DFT results

RuMo₂V₃ (space group No. 65) by phonons alone in r2SCAN, at 300 K → r2SCAN electron mean free path at 300 K, including any spin-orbit correction 10.6 nm, resistivity due to phonon scattering at 300 K, calculated with the r2SCAN functional and any correction for spin-orbit interaction 9.91 uOhm cm
Zr4N5 (space group C2/m) by GGA-PBEsol → resistivity ρ at 300 K 70.4 uOhm cm
Pd₄Ge (space group No. 114) by r2SCAN meta-GGA → mass density 10.75 g/cc, ΔE vs. competing phases 66 meV per atom, energy of cohesion 4.35 eV per atom, total density of states (TDOS) at EF 0.41 per eV per atom
Zn₄TiZr₃ (space group No. 123) by r2SCAN meta-GGA (remark: the magnetic order is undecided) → net magnetization 0.00 μB per atom
GaTmO₃ (space group No. 185) by DD-r2SCANH (remark: 4f levels left out) → difference between the lowest direct and fundamental band gaps (E_dir − Eg) in DD-r2SCANH 0.07 eV
Ga₂MgN₂ (space group No. 166) by phonons at Γ and the response to a field (r2SCAN) → total (electronic + ionic) dielectric constant passed to AMSET 15.0, ħω_po 78 meV
Cu₃O₅B (space group No. 14) by r2SCAN+U → formation enthalpy -1.25 eV per atom
Nb₄Ca₅O₁₅ (space group No. 165) by HSE06 hybrid DFT → calculated direct band gap 4.76 eV, mass density 4.54 g/cc, ΔE vs. competing phases 9 meV per atom
B11 CuTi by r2SCAN meta-GGA → volume 14.1 Å3/atom [expt.: volume = 14.22 Å³/atom (diffraction)]
ErCsO₂ (space group No. 194) by G0W0 from r2SCAN (remark: 4f levels left out) → smallest direct energy gap from single-shot GW with r²SCAN orbitals and eigenvalues 5.22 eV, Eg,dir − Eg (G0W0 on r2SCAN) 0.31 eV
Al₃CuSb₂Te₂ (space group No. 115) by HSE06 hybrid DFT → calculated direct band gap 1.67 eV, bandgap calculated with spin–orbit coupling (SOC) 1.45 eV, mass density 4.68 g/cc, ΔE vs. competing phases 10 meV per atom
NbTa₃B(010) slab (space group No. 63) by r2SCAN+rVV10 → E_vac − EF 4.04 eV
palladium(II) oxide chloride (Pd₂OCl₂) (space group No. 141) by HSE06 hybrid DFT → formation enthalpy -0.62 eV per atom
AlNbPd₂(331) slab (space group No. 225) by r2SCAN meta-GGA → E_surf 1.75 J m⁻²
RhSbSe (space group No. 198) by r2SCAN+rVV10 → net magnetization 0.00 μB per atom
PS2 (space group P21) by HSE06 hybrid DFT → calculated band gap 2.37 eV